Calculated properties

crystal, space group, case, observed, theory, remark, result
ZrHfO4, "P-4m2, tetragonal", "+2.4% (001) biaxial strain, out-of-plane dimension fixed", -, HSE06@PBE, -, calculated direct band gap 5.989 eV
Sc2NiAl3, R-3m, -, -, WC, -, density of electronic states g(E) within roughly 0.2 eV on either side of the Fermi level 0.785 states/eV per atom
Cs2SnCl2At2, I4/mmm, -, -, PET-MAD-S 1.6 (machine-learned potential), -, V/N 44.0 Å³ per atom
ReV, "P21/m, monoclinic", "+3% shear, axes [010] and [100]", -, r2SCAN, -, density of electronic states g(E) within roughly 0.2 eV on either side of the Fermi level 0.536 states/eV per atom; average vF 5.508 10⁵ m/s; strain energy 5.929 meV/atom; shear component of the stress tensor 4.521 GPa
Al3Rh2, "I4/mmm, tetragonal", -, -, PBEsol, -, E_form -0.87 eV per atom
Fe3N2, "I4/mmm, tetragonal", treated as non-magnetic, -, r2SCAN, -, density of electronic states g(E) within roughly 0.4 eV on either side of the Fermi level 1.468 states/eV per atom; E − EFM (reference started ferromagnetic) 735.1 meV per Fe atom
MgAgCuSiSe2Te2, "C2, monoclinic", -, -, r2SCAN, doubtful, hole effective mass mh* harmonically averaged over directions 0.344 m0
delta′-NbN, -, under uniaxial strain of +3% in the [11-20] direction, -, rev-vdW-DF2, -, density of electronic states g(E) within roughly 0.2 eV on either side of the Fermi level 0.213 states/eV per atom; average vF 4.504 10⁵ m/s
TaYN2O, "Fmmm, orthorhombic", -, -, HSE06, -, ρ 8.570 g cm⁻³; mean nearest-neighbour distance 2.100 Å; lattice parameter along the a axis 7.693 Å; cell length b 7.768 Å; cell length c 8.142 Å; average distance from the Y site to its 8 nearest neighbors 2.578 Å
AgF2, "Cmce, orthorhombic", -, AgF2 (Pbca): volume = 13.80 Å³/atom (diffraction), optB88-vdW, -, V/N 14.4 Å³ per atom
Cd2RaP2, "P-3m1, trigonal", -, -, PET-MAD-S 1.6 (machine-learned potential), -, "elastic stiffness coefficient c44 17.31 GPa; Poisson's ratio (Hill) 0.289; polycrystalline longitudinal elastic wave velocity vl 3.618 km s⁻¹; speed of sound (shear waves, polycrystal) 1.972 km s⁻¹; Debye temperature from elastic wave velocities 217.8 K"
V7NbB8, "C2, monoclinic", (001) plane strained biaxially by +3%, -, HSE06, -, calculated bandgap 0.00 eV
BaGa2Se2Te2, Cccm, -, -, HSE06, -, E_form -1.09 eV per atom
C24H10F24N10Ir2, P-1, -, -, HSE06, doubtful: it includes the strain energy of another functional's geometry, E_form -0.76 eV per atom
GaAl3BP5, "Cm, monoclinic", under uniaxial strain of -1% in the [001] direction, -, LDA, -, calculated bandgap 0.86 eV
ZnPt6Nb, "Cmmm, orthorhombic", -, -, MS-B86bl, -, density of electronic states g(E) within roughly 0.4 eV on either side of the Fermi level 0.471 states/eV per atom
CuAgBa2Te2F2, "P-4m2, tetragonal", -, -, PBEsol, -, E_form -1.96 eV per atom
Al3Ti4, "P6/mmm, hexagonal", under uniaxial strain of +2% in the [11-20] direction, -, r2SCAN, -, average lateral strain -0.337 %
Ru4Ti3Mg, "R-3m, rhombohedral", (0001) plane strained biaxially by +1%, -, r2SCAN, -, V/N 14.6 Å³ per atom
Sc6CuTeSe, P-62m, -, -, HISS+SOC, doubtful: it includes the strain energy of another functional's geometry, total energy with respect to the P-6-ordered phase 2.355 meV/atom
Pb3Hg3S2Te4, P4mm, -, -, vdW-DF2, -, R at 589 nm 55.24 %; refractive index at 589 nm 3.409; refractive index at 193 nm 1.133; imaginary part of the refractive index at 193 nm 1.378
Sc3SbIn2F14, "Imm2, orthorhombic", -, -, PBEsol, -, calculated bandgap 3.75 eV
MgSr2BaSb2O, "I4mm, tetragonal", -, -, HSE06, -, calculated bandgap 1.42 eV
In4BNSb4, "R3m, rhombohedral", -, -, PET-OMat-S (machine-learned potential), -, bulk modulus B 43 GPa
WCuSr2O6, "C2/m, monoclinic", -, -, PBEsol, -, E_form -2.34 eV per atom
Al5GaNi6, "Cmmm, orthorhombic", -, -, SevenNet-0 (machine-learned potential), -, E_form -0.62 eV per atom
Pt3Co, "P4/nmm, tetragonal", -, -, LDA, -, E_form 0.00 eV per atom
Zn8Si, "I4/mmm, tetragonal", -, -, MS-B86bl, doubtful: it includes the strain energy of another functional's geometry, E_form 0.11 eV per atom
RhRbCs2O6, "Fm-3m, cubic", -, -, TASK, -, calculated bandgap 0.19 eV
CuIrNi2Al4, Pmm2, -, -, BLYP, -, E_form -0.64 eV per atom
Rb3TaTe4, I-43m, +3.6% biaxial strain in the (001) plane, -, PBEsol, -, calculated direct band gap 1.320 eV
C10H8I2N2Pt, "C2/c, monoclinic", under 0.5 GPa, -, HSE06+D3, -, d_max from C to its first coordination shell 1.455 Å; change in cell volume -4.270 %